Computed values

W$_4$Ni (I4/m) by OFR2 -> theoretical bandgap energy 0.00 eV
IrRhNi4Al6 (I4mm) by HSEsol -> theoretical bandgap energy 0.00 eV
InGeTe$_3$ (R-3), -4.5% biaxial strain in the (0001) plane, other dimensions held by r2SCAN -> theoretical bandgap energy 0.29 eV
InGa$_4$AlN$_6$ (P3), -1.5% uniaxial strain along [0001], other dimensions held by HSE06 -> theoretical bandgap energy 3.11 eV
FeCoNi$_3$ (Imm2) by HSE06 -> theoretical bandgap energy 0.00 eV
NiAs-type MgSe (P6$_3$/mmc) by PBEsol -> theoretical bandgap energy 2.36 eV [experimental value: MgSe (zinc blende, F-43m): band gap 4.05 eV (300 K)]
Ca2Ir4ZnSi3 (P-4m2), on the lattice of Ca2Ir4ZnGe3 by HSE06 -> theoretical bandgap energy 0.00 eV
Sn2ZnCdTe4 (P3m1), +2% biaxial strain in the (0001) plane, other dimensions held by HSE06 -> theoretical bandgap energy 0.65 eV
ScCu$_2$Zn (P4/mmm), P4/mmm order with 33% unlike pairs by OFR2 -> theoretical bandgap energy 0.00 eV
CrCo$_3$Sb$_4$ (P-3m1), spins 120° spiral by r2SCAN -> theoretical bandgap energy 0.00 eV
KSrCO$_3$F (P-6m2), -3% biaxial strain in the (0001) plane by PBEsol -> theoretical bandgap energy 4.23 eV [experimental value: unstrained KSrCO3F (P-6m2): optical gap 6.36 eV (single crystal, UV transmission cut-off wavelength)]
C$_{22}$H$_8$NiO$_6$S$_{12}$ (P2$_1$/c), at 3 GPa by HSE06+D3(BJ) -> theoretical bandgap energy 0.84 eV
coronene (C$_{24}$H$_{12}$), at 2 GPa by M06-2X -> theoretical bandgap energy 4.93 eV [experimental value: C24H12 (P21/c): optical gap 2.8 eV (film, 100 nm, electron energy-loss spectroscopy)]
Ru2NiAl (Fm-3m), +1% biaxial strain in the (001) plane by optPBE-vdW -> theoretical bandgap energy 0.00 eV
Co$_2$Ni$_2$Cu$_3$ (Imm2) by HISS -> theoretical bandgap energy 0.00 eV
K$_2$CdGe (Cmcm), at 3 GPa by AM05 -> theoretical bandgap energy 0.00 eV